compound	space group	functional	volume [Å³ per atom]	experiment
strontium peroxide (SrO2)	No. 15	r2SCAN	14.6	SrO2 (I4/mmm): volume = 13.76 Å³/atom (diffraction)